Compound & Symmetry & Theory & Remark & Formation enthalpy [eV per atom] & measured \\
\hline
NbSiC$_{2}$ & P6$_{3}$mc & PBE & doubtful: it includes the strain energy of another functional's geometry & 0.1 & - \\
TiTa & Pm$\bar{3}$m & PBE & doubtful: it includes the strain energy of another functional's geometry & 0.1 & - \\
Li2LaIn & Fm-3m & PET-OMat-S (machine-learned potential) & - & -0.3 & - \\
Zr$_{2}$HfSiO$_{8}$ & Cmmm & PBE & - & -3.1 & - \\
Y$_{12}$Fe$_{6}$Pb & Im$\bar{3}$ & PBE & - & -0.1 & - \\
Ga2S2Te & I41md & PBE & - & -0.6 & - \\
Nb$_{2}$WMoSe$_{8}$ & Pmm2 & PBEsol & doubtful: it includes the strain energy of another functional's geometry & -0.7 & - \\
KBa4Bi3O & I4/mcm & PBE & - & -1.3 & - \\
GeSi$_{11}$ & Pmm2 & PBE & - & 0.0 & - \\
Li2AuF5 & Cmcm & LDA & doubtful: it relaxed to a cell whose proportions differ from the given one's by over 8% & -2.1 & - \\
CrAl$_{2}$B$_{2}$ & Imm2 & PBEsol & - & 0.1 & - \\
Cd2WGeO6 & R3 & LDA & - & -1.9 & - \\
CdCuS$_{2}$ & P3m1 & PBE+D3 & doubtful: it includes the strain energy of another functional's geometry & -0.4 & - \\
LiNbO$_{3}$ & R3m & MACE-MPA-0 (machine-learned potential) & - & -2.6 & LiNbO3 (rhombohedral, R3c): formation enthalpy -1342 kJ/mol (powder, 298 K, oxide melt solution calorimetry with thermochemical cycle) \\
InGa2AlSb4 & Pmm2 & r2SCAN & doubtful: it includes the strain energy of another functional's geometry & -0.2 & - \\
LaAlO$_{3}$ & I4/mcm & r2SCAN & doubtful: it includes the strain energy of another functional's geometry & -3.7 & La2Al2O6 (R-3c): formation enthalpy -3588 kJ/mol (298 K) \\
ScCa$_{2}$TaO$_{6}$ & Pmm2 & LDA & doubtful: it includes the strain energy of another functional's geometry & -3.4 & - \\
ordered Ta$_{0.5}$Nb$_{0.5}$P & Imm2 & PET-OMat-S (machine-learned potential) & - & -1.0 & - \\
SbVSe$_{4}$ & P$\bar{6}$m2 & PBE+D3(BJ) & - & -0.3 & - \\
NiPS$_{3}$ & C2/m & LDA & doubtful: it includes the strain energy of another functional's geometry & -0.4 & - \\
TaTi$_{2}$N$_{3}$ & Cm & revTPSS & doubtful: it includes the strain energy of another functional's geometry & -1.4 & - \\
Co$_{3}$Pt$_{3}$Ni$_{2}$ & Pmm2 & PET-OMat-S (machine-learned potential) & - & -0.1 & - \\
Cs$_{6}$OI$_{4}$ & R$\bar{3}$c & MACE-MPA-0 (machine-learned potential) & - & -1.5 & - \\
Sn2SrCaHf4O12 & I4/mmm & r2SCAN & doubtful: it includes the strain energy of another functional's geometry & -3.1 & - \\